Simulation summary

Ag₂Li (space group No. 189) was studied in MACE-MPA-0 (machine-learned potential) (remark: without LO-TO splitting), where its highest zone-center phonon frequency equals 311 cm⁻¹.
YH2 (space group Fm-3m) (on the lattice of LaH2) was studied in r²SCAN (remark: without LO-TO splitting), where its highest zone-center phonon frequency equals 860 cm⁻¹.
Ge₃Si₂Sn (space group No. 44) (-1.2% biaxial strain in the (001) plane) was studied in GGA-PBE (remark: without LO-TO splitting), where its highest zone-center phonon frequency equals 392 cm⁻¹.
Within SevenNet-l3i5 (machine-learned potential), CoPZr (space group No. 189) (remark: without LO-TO splitting) is found to have a highest zone-center phonon frequency of 323 cm⁻¹.
F₄MgSr (space group No. 129) was studied in GGA-PBEsol (remark: without LO-TO splitting), where its highest zone-center phonon frequency equals 455 cm⁻¹.
Se₃SnSr (space group No. 186) was studied in GGA-PBE (remark: without LO-TO splitting), where its highest zone-center phonon frequency equals 209 cm⁻¹.
CuRb₅Se₃ (space group No. 189) (+3% biaxial strain in the (11-20) plane, other dimensions held) was studied in r²SCAN (remark: without LO-TO splitting), where its highest zone-center phonon frequency equals 170 cm⁻¹.
Within PET-OMAD-S (machine-learned potential), HfNZr (space group No. 31) (remark: without LO-TO splitting) is found to have a highest zone-center phonon frequency of 516 cm⁻¹.
Experiment gives S2Zr (P-3m1) a highest zone-centre phonon of 332.7 cm⁻¹ (1T trigonal (phase I), powder, Raman scattering). Within PBE+D3(BJ), S₂Zr (space group No. 164) (remark: without LO-TO splitting) is found to have a highest zone-center phonon frequency of 324 cm⁻¹.
dolomite-type B₂O₆SnSr was studied in GGA-PBE (remark: without LO-TO splitting), where its highest zone-center phonon frequency equals 1193 cm⁻¹.
In the lab, unstrained InAs (F-43m) shows a highest zone-centre phonon of 215 cm⁻¹ (polycrystal, far-infrared reflectivity). zinc-blende InAs (space group F-43m) (+2.25% biaxial strain in the (110) plane, other dimensions held) was studied in SevenNet-l3i5 (machine-learned potential) (remark: without LO-TO splitting), where its highest zone-center phonon frequency equals 192 cm⁻¹.
Measurements on InSb (zinc blende, F-43m) find a highest zone-centre phonon of 180 cm⁻¹ (Raman spectroscopy). wurtzite InSb (space group No. 186) was studied in LDA (remark: without LO-TO splitting), where its highest zone-center phonon frequency equals 186 cm⁻¹.
Zn2SSe (space group P3m1) was studied in GGA-PBE (remark: without LO-TO splitting), where its highest zone-center phonon frequency equals 285 cm⁻¹.
Within Stillinger-Weber (force field), ordered ZnSe₀.₅Te₀.₅ (space group No. 156) (+3% uniaxial strain along [0001]) (remark: without LO-TO splitting) is found to have a highest zone-center phonon frequency of 310 cm⁻¹.
Ba₂OTe (space group No. 166) (+1.5% biaxial strain in the (11-20) plane) was studied in GGA-PBE (remark: without LO-TO splitting), where its highest zone-center phonon frequency equals 213 cm⁻¹.
ordered In₀.₅Ga₀.₅P₀.₅Sb₀.₅ (space group No. 25) (+1.6% biaxial strain in the (010) plane) was studied in PET-MAD-S 1.6 (machine-learned potential) (remark: without LO-TO splitting), where its highest zone-center phonon frequency equals 294 cm⁻¹.
Co3Al5 (space group Pm) was studied in PET-OMat-S (machine-learned potential) (remark: without LO-TO splitting), where its highest zone-center phonon frequency equals 481 cm⁻¹.
Experimentally, Si0.5Ge0.5 (diamond-type random alloy, Fd-3m) has a highest zone-centre phonon of 490 cm⁻¹ (film, 300 K, Raman scattering). SiGe (space group P-3m1) (-4.5% uniaxial strain along [0001]) was studied in GGA-PBEsol (remark: without LO-TO splitting), where its highest zone-center phonon frequency equals 506 cm⁻¹.
ordered W₀.₅Mo₀.₅ (space group No. 65) (+1.6% uniaxial strain along [001], other dimensions held) was studied in EAM (force field) (remark: without LO-TO splitting), where its highest zone-center phonon frequency equals 255 cm⁻¹.
Ge2Zn2SeTe3 (space group P4/mmm) was studied in PET-OMat-S (machine-learned potential) (remark: without LO-TO splitting), where its highest zone-center phonon frequency equals 164 cm⁻¹.
Within r²SCAN, ordered HgS₀.₅Te₀.₅ (space group No. 160) (remark: without LO-TO splitting) is found to have a highest zone-center phonon frequency of 235 cm⁻¹.
Al₂NP (space group No. 160) (-0.75% uniaxial strain along [0001]) was studied in GGA-PBE (remark: without LO-TO splitting), where its highest zone-center phonon frequency equals 640 cm⁻¹.
A sheet of PtS2 (+4.8% biaxial strain in its plane) was studied in LDA (remark: without LO-TO splitting), where its highest zone-center phonon frequency equals 323 cm⁻¹.
HfTi2VSi4 (space group Pmmm) was studied in PET-OMat-S (machine-learned potential) (remark: without LO-TO splitting), where its highest zone-center phonon frequency equals 394 cm⁻¹.
NaNdO₂ (space group No. 141) (on the lattice of NaGdO2) was studied in MACE-MPA-0 (machine-learned potential) (remark: without LO-TO splitting), where its highest zone-center phonon frequency equals 402 cm⁻¹.
γ′-CFe₄ was studied in PET-OMat-S (machine-learned potential) (remark: without LO-TO splitting), where its highest zone-center phonon frequency equals 655 cm⁻¹.
When unstrained O3SrTi (cubic perovskite, Pm-3m) is measured, the highest zone-centre phonon is 544 cm⁻¹ (single crystal, 300 K, infrared ellipsometry). cubic O₃SrTi (-4.5% biaxial strain in the (001) plane, other dimensions held) was studied in GGA-PBE (remark: without LO-TO splitting), where its highest zone-center phonon frequency equals 652 cm⁻¹.
Within GFN1-xTB (tight binding), Ru (+2% biaxial strain in the (0001) plane) (remark: without LO-TO splitting) is found to have a highest zone-center phonon frequency of 201 cm⁻¹.
ordered CdS₀.₅Te₀.₅ (space group No. 115) (+0.5% biaxial strain in the (110) plane) was studied in GGA-PBE (remark: without LO-TO splitting), where its highest zone-center phonon frequency equals 218 cm⁻¹.
Experimentally, unstrained HgSe (F-43m) has a highest zone-centre phonon of 133 cm⁻¹ (90 K, Raman scattering). Within PET-OMat-S (machine-learned potential), tiemannite (HgSe) (+1.2% biaxial strain in the (001) plane) (remark: without LO-TO splitting) is found to have a highest zone-center phonon frequency of 112 cm⁻¹.
BaSrZr2O6 (space group Amm2) was studied in GGA-PBEsol (remark: without LO-TO splitting), where its highest zone-center phonon frequency equals 754 cm⁻¹.
Within GGA-PBE, ordered Cd₀.₅Zn₀.₅Se₀.₇₅Te₀.₂₅ (space group No. 25) (remark: without LO-TO splitting) is found to have a highest zone-center phonon frequency of 194 cm⁻¹.